First-principles data

We ran PBE+U on SrMo2Cr2O9 in I4/mmm and found that its maximum site-projected spin moment is 3.410 Bohr magnetons.

When monoclinic Mn2O7P2 in P21/c is calculated with DFT-PBEsol (remark: not the ground state), the maximum site-projected spin moment is 4.392 Bohr magnetons.

We ran DFT-PBE on orthorhombic Co2MgO3 in Imm2 (remark: not the ground state) and found that its maximum site-projected spin moment is 2.509 Bohr magnetons.

When Cd4MnS5 in R3m (-3% biaxial strain in the (0001) plane, other dimensions held) is calculated with LDA+U, the maximum site-projected spin moment is 4.421 Bohr magnetons.

When CrVO4-type O4PV (-3.6% [100] uniaxial strain) is calculated with PW91 (remark: not the ground state), the maximum site-projected spin moment is 1.908 Bohr magnetons. Experimentally, O4PV (Cmcm) has an ordered moment of 0.8 μB (for V, at 2 K, by neutron diffraction, on a powder).

We ran DFT-PBE on orthorhombic CoMn2Ni in Pmmm (+2.4% (010) biaxial strain) and found that its maximum site-projected spin moment is 2.744 Bohr magnetons, its E(ε) − E(0) is 6.345 meV/atom and its ⟨σ∥⟩ (tension positive) is 4.110 GPa.

When rhombohedral Cl3Cr (-0.75% [11-20] uniaxial strain) is calculated with rVV10, the maximum site-projected spin moment is 2.634 Bohr magnetons, the E(ε) − E(0) is 0.247 meV/atom and the uniaxial stress (+ tensile, − compressive) is -0.474 GPa. In experiments on Cl3Cr (R-3), the ordered moment is 2.86 μB (for Cr, at 5.5 K, by neutron diffraction, on a single crystal).

We ran WC on spinel MnO2 (spin-polarized, FM) and found that its maximum site-projected spin moment is 2.488 Bohr magnetons. In the lab, MnO2 (P42/mnm) shows an ordered moment of 2.34 μB (for Mn).

We ran DFT-PBEsol on tetragonal AsAuMn in P4/nmm (remark: not the ground state) and found that its maximum site-projected spin moment is 3.523 Bohr magnetons.

When orthorhombic B6Fe8Sr3 in Fmmm is calculated with DFT-PBE, the maximum site-projected spin moment is 1.550 Bohr magnetons.

When orthorhombic O8TaV2W in Cmm2 is calculated with DFT-PBEsol (remark: not the ground state; doubtful), the maximum site-projected spin moment is 1.219 Bohr magnetons.

We ran DFT-PBE on monoclinic FeNaO2 in C2/m (-1.5% (001) biaxial strain) and found that its maximum site-projected spin moment is 3.764 Bohr magnetons, its E(ε) − E(0) is 4.537 meV/atom and its ⟨σ∥⟩ (tension positive) is -4.320 GPa. In the lab, unstrained FeNaO2 (β, Pna21) shows an ordered moment of 4.2 μB (for Fe, 290 K).

We ran DFT (LDA) on cubic Ni4Si3SnV4 in P-43m (-2.4% [111] uniaxial strain) and found that its maximum site-projected spin moment is 1.051 Bohr magnetons.

We ran PBE+U on monoclinic HfNi2O4 in P21 and found that its maximum site-projected spin moment is 1.820 Bohr magnetons.

When rhombohedral KNdTe2 in R-3m is calculated with DFT-r2SCAN, the maximum site-projected spin moment is 2.748 Bohr magnetons.

When MnZnS2 in Cm is calculated with DFT-PBEsol, the maximum site-projected spin moment is 3.889 Bohr magnetons.

When tetragonal F3FeK in P4/mmm (1.5 GPa) is calculated with DFT-r2SCAN, the maximum site-projected spin moment is 3.694 Bohr magnetons. Measurements on F3FeK (Pm-3m) at ambient pressure find an ordered moment of 4.42 μB (for Fe).

We ran DFT-PBE on hexagonal CoCuHg4 in P6222 and found that its maximum site-projected spin moment is 1.150 Bohr magnetons.

We ran DFT-r2SCAN on EuNi2As2 in I4/mmm and found that its maximum site-projected spin moment is 6.443 Bohr magnetons.

We ran DFT-r2SCAN on monoclinic BaO8V4 in C2/m and found that its maximum site-projected spin moment is 1.770 Bohr magnetons.

When orthorhombic AgCr5O8 in Pmna is calculated with PBE+U, the maximum site-projected spin moment is 3.100 Bohr magnetons.

When monoclinic Ag5Ba2GdSe6 in C2/m is calculated with PBE+U, the maximum site-projected spin moment is 6.870 Bohr magnetons.

We ran PBE+U on rhombohedral Cs4F12MgNi3 in R-3m and found that its maximum site-projected spin moment is 1.840 Bohr magnetons.

When Cs2Ni2Ge2O7 in P-31m is calculated with DFT-r2SCAN, the maximum site-projected spin moment is 1.700 Bohr magnetons.